First-principles data

With r2SCAN, we obtain for rhombohedral LuAlO3 (No. 161) a decomposition energy ΔEd (compound minus competing phases) of 60 meV per atom.

With r2SCAN+D4, averaged at 300 K, we obtain for monoclinic ordered BiI0.5Br0.5 (No. 12) an avg. mh* of 0.78 m_e.

Calculations on B11 TiAg with PBEsol yield a net magnetization of 0.00 μB per atom.

With PBEsol, we obtain for tetragonal TaRu2Al2 (No. 139) a formation energy of -0.55 eV atom⁻¹.

Calculations on monoclinic ordered GeI0.5Cl3.5 (No. 8) with an optimally tuned hybrid (PBE-based) yield a tuned percentage of short-range HF exchange of 45.8 % and a spread of the WF selected for tuning of 5.47 Å².

With r2SCAN, we obtain for trigonal Rb2PdH3Br3 (No. 157) a net magnetization of 0.00 μB per atom.

Calculations on RbReO3 (Pm-3m) with phonons alone in r2SCAN, at 300 K yield an electron mean free path λ at 300 K (r2SCAN) of 14.3 nm.

With r2SCAN, we obtain for alpha-CsSnBr3 a minimum vertical gap Eg,dir of the model's initial r²SCAN bands of 0.47 eV.

With r2SCAN, we obtain for orthorhombic HgCl2 (No. 62) a wavenumber of the most intense Raman band in the region above 50 cm⁻¹ of 305 cm-1, a dS/dΩ of the strongest Raman line with ω > 50 cm⁻¹ of 925.7 10⁻⁹ per cm and steradian, a total Raman scattering efficiency above 50 cm⁻¹ (excluding LO modes) of 2083.3 10⁻⁹ per cm and steradian, an area of the most intense Raman band as a percentage of the total spectral area of 44 % and a maximum zone-center phonon frequency without the nonanalytic correction of 372 cm-1.

With r2SCAN+rVV10, we obtain for orthorhombic Cs2TeS2 (No. 36) a maximum electromechanical coupling coefficient k_t² of 6.8 %, a largest d33 over all crystal orientations of 14.7 pC/N, a maximum longitudinal piezoelectric constant e33 of 0.41 C/m2, a largest transverse piezoelectric stress coefficient e31,f of a film clamped in plane of 0.17 C/m2, a maximum longitudinal piezoelectric voltage coefficient of 177.7 mV m/N and a maximum energy harvesting figure of merit e31,f²/ε of 0.4 GPa.

With r2SCAN+rVV10, we obtain for BaScInBr6 (P21) a mean atomic volume of 32.2 Å^3/atom.

Calculations on beta-GaSe with HSE06 yield a theoretical minimum direct band gap of 1.83 eV. As measured, GaSe (P63/mmc) has a smallest direct gap of 1.97 eV (powder, diffuse reflectance).